First-principles data

MACE-MPA-0 (machine-learned potential) predicts that orthorhombic ZrTaV6 (Amm2) has a GH of 29.20 GPa, a Hill-averaged Young's modulus of 81.60 GPa, a Voigt-Reuss-Hill Poisson ratio ν_VRH of 0.397, a longitudinal acoustic velocity (polycrystalline average) of 4.667 km/s, a polycrystalline shear wave velocity of 1.927 km/s and an elastic Debye temperature θD of 261.8 K.
HSE12s+SOC gives tetragonal La2Ru2GaSi (P4mm) (constrained to the La2Ru2SnSi lattice) a calculated bandgap of 0.00 eV.
Experiment gives Y2C3 (I-43d) a band gap of 0 eV (a metal, no gap). r2SCAN meta-GGA gives Pu2C3-type Y2C3 a calculated bandgap of 0.00 eV.
r2SCAN+D3(BJ) predicts that trigonal CaYAu2Sn2 (P-3m1) has a volume of 23.6 A^3/atom.
Measurements on CsPbBr3 (Pnma) find a volume of 39.83 Å³/atom (diffraction). DFT-LDA predicts that tetragonal CsPbBr3 (I4/mcm) has a volume of 36.9 A^3/atom.
Measurements on unstrained FeSi2 (β, Cmce) find a smallest direct gap of 0.85 eV. r2SCAN meta-GGA predicts that FeSi2 (Cmce) (+1.5% biaxial strain in the (100) plane) has a calculated minimum direct band gap of 0.994 eV.
RPA@r2SCAN predicts that trigonal Mo2CrRuN4 (P3m1) has a heat of formation of -0.15 eV/atom.
r2SCAN+rVV10 gives cubic NaAc2FeSe6 (Fm-3m) a volume of 24.7 A^3/atom.
optB88-vdW predicts that orthorhombic K2VCl3F (Immm) (magnetic ordering: ferromagnetic) has a largest atomic spin magnetic moment of 2.699 Bohr magnetons.
In experiments on unstrained TeO2 (P41212), the refractive index is 2.26 (at 633 nm). DD-RSH-CAM predicts that alpha-TeO2 (+3% biaxial (001) strain at constant perpendicular cell length) has an optical absorption threshold at 10 per micron of 5.080 eV, a R at 589 nm of 13.12 %, a RI at 589 nm of 2.135, an extinction coefficient at 589 nm of 0.000, a RI at 193 nm of 2.649 and an extinction coefficient at 193 nm of 1.225.
DFT (PBEsol) gives Hf2TiNi4Ge4 (Immm) (+0.8% uniaxial strain along [010]) a D(E) averaged from about 0.4 eV below to about 0.4 eV above EF of 0.454 states/eV per atom, a strain energy of 0.519 meV per atom and a σ (uniaxial, tension positive) of 1.593 GPa.
DFT-LDA predicts that tetragonal SiTe2 (I4/mcm) (at 1.5 GPa) has a D(E) averaged from about 0.2 eV below to about 0.2 eV above EF of 0.457 states/eV per atom.
r2SCAN+D3(BJ) predicts that triclinic C20Cl14N4 (P-1) (at 3 GPa) has a hole effective mass (harmonic mean over directions) of 3.494 m_e.
r2SCAN meta-GGA gives TiNiAl4 (P2/c) a mass per unit volume of 4.091 g/cc and a ⟨dNN⟩ of 2.601 Å.
vdW-DF-C09 gives orthorhombic Li2PdS2 (Cmc2_1) a heat of formation of -1.10 eV/atom.
r2SCAN meta-GGA predicts that tetragonal ordered Si0.125Ge0.875 (P-4m2) (at 4.5 GPa) has a calculated minimum direct band gap of 0.737 eV.
WC gives an isolated sheet of Re2S2SeTe a D(E) averaged from about 0.2 eV below to about 0.2 eV above EF of 0.328 states/eV per atom.
HSE12s predicts that MgHg2SSe2 (Cmc21) has a calculated minimum direct band gap of 1.387 eV and a hole effective mass (harmonic mean over directions) of 0.333 m_e.
optPBE-vdW gives orthorhombic Ca2LaPt2PdGa3 (Amm2) (remark: doubtful: it relaxed to a cell whose proportions differ from the given one's by over 8%) a calculated bandgap of 0.00 eV.
DFT (PBEsol) predicts that tetragonal AgCuAlInTe4 (I-4) has a heat of formation of -0.25 eV/atom.
DFT (PBEsol) predicts that tetragonal AgIn3As2Te2 (P-4m2) has a volume of 30.4 A^3/atom.
SCAN0 predicts that orthorhombic CsMg3ZnPAs2 (Pmm2) (-1% equibiaxial strain in (010)) has a calculated bandgap of 2.55 eV.
r2SCAN+rVV10 gives NbSn3S2Se6 (P2/m) (-1% uniaxial strain along [001]) a unit-cell edge length a of 6.132 Å, a cell length b of 3.705 Å, a c-axis lattice parameter of 13.14 Å, a mass per unit volume of 5.489 g/cc, a ⟨dNN⟩ of 2.605 Å and a d_min(S–first shell) of 2.575 Å.
Experiment gives unstrained VMnFeGa (alloy, disordered L2_1-type Heusler, Fe/Mn mixed 50:50, Fm-3m) a saturation moment per atom of 0.23 μB (5 K, isothermal magnetization). DFT (PBEsol) predicts that cubic VMnFeGa (F-43m) ([111] axis strained uniaxially by +1.2%) has a magnetic moment of 0.23 μB per atom.
DFT (PBEsol) gives monoclinic Ca3Zn2CdS3Se3 (Cm) a heat of formation of -1.24 eV/atom.
TM predicts that Au3AgSn3 (Cm) (+1% biaxial strain in the (100) plane, other dimensions held) (remark: doubtful: the cell isn't fully relaxed) has a D(E) averaged from about 0.2 eV below to about 0.2 eV above EF of 0.368 states/eV per atom and an average in-plane stress (σxx + σyy)/2 (tensile > 0) of 1.851 GPa.
DFT-LDA gives LiAgGeN2 (P-4m2) an elastic stiffness constant C33 of 172.8 GPa, an elastic stiffness constant C44 of 38.37 GPa, a Voigt-Reuss-Hill Poisson ratio ν_VRH of 0.297, a longitudinal acoustic velocity (polycrystalline average) of 5.651 km/s, a polycrystalline shear wave velocity of 3.034 km/s and an elastic Debye temperature θD of 444.4 K.
vdW-DF-cx predicts that orthorhombic ordered HgSi0.25Ge0.75 (Pmm2) (remark: doubtful: it includes the strain energy of another functional's geometry) has a heat of formation of 0.32 eV/atom.
r2SCAN meta-GGA gives FeMnPtAu5 (Pmm2) a longitudinal acoustic velocity (polycrystalline average) of 3.411 km/s, a polycrystalline shear wave velocity of 1.303 km/s and an elastic Debye temperature θD of 173.1 K.
rMS-RPBEl predicts that hexagonal Hf4GaC2Te (P-6m2) has a heat of formation of -0.83 eV/atom.
PET-OMAD-S (machine-learned potential) predicts that orthorhombic Pt4In3Tl (Fmmm) (remark: doubtful: it relaxed to a cell whose proportions differ from the given one's by over 8%) has a bulk modulus B0 of 138 GPa.
r2SCAN meta-GGA predicts that Hf2NiSi2 (C2/m) (-1.2% biaxial strain in the (001) plane) has a D(E) averaged from about 0.2 eV below to about 0.2 eV above EF of 0.495 states/eV per atom, a strain energy of 4.358 meV per atom and an average in-plane stress (σxx + σyy)/2 (tensile > 0) of -3.977 GPa.